{"formula": "cubic perovskite strontium hafnate", "xc": "HSE06@PBE", "theoretical smallest direct gap [eV]": 5.877, "observed": "SrHfO3 (Pnma): band gap 6.1 eV (film, spectroscopic ellipsometry)"}
{"formula": "ZrHfSe4", "sg": "Pmmn, no. 59", "xc": "LDA", "theoretical smallest direct gap [eV]": 0.153}